{"formula": "tetragonal Sr2Se3", "sg": "I4_1md", "case": "pressure: 1 GPa", "xc": "HSE06", "volume [Å³/atom]": 27.7}
{"formula": "YTlGeBr6", "sg": "P312", "xc": "r²SCAN+SOC", "volume [Å³/atom]": 36.1}
{"formula": "cubic NbPt3", "sg": "Pm-3m", "xc": "AM05", "volume [Å³/atom]": 15.4, "measured": "NbPt3 (P21/m): volume 15.35 Å³/atom (diffraction)"}
{"formula": "Ag5In", "sg": "R32", "xc": "r²SCAN+D3(BJ)", "volume [Å³/atom]": 17.5}
{"formula": "orthorhombic ordered In0.5Al0.5Sb", "sg": "Pmm2", "xc": "LDA", "volume [Å³/atom]": 30.9}
{"formula": "orthorhombic La2PdIrIn4", "sg": "Amm2", "xc": "BEEF-vdW", "volume [Å³/atom]": 24.5}
{"formula": "hexagonal CuAg", "sg": "P-6m2", "xc": "PET-OMAD-S (machine-learned potential)", "volume [Å³/atom]": 14.2}
{"formula": "monoclinic Cs2Al2P2S", "sg": "C2/m", "xc": "r2SCAN", "volume [Å³/atom]": 28.0}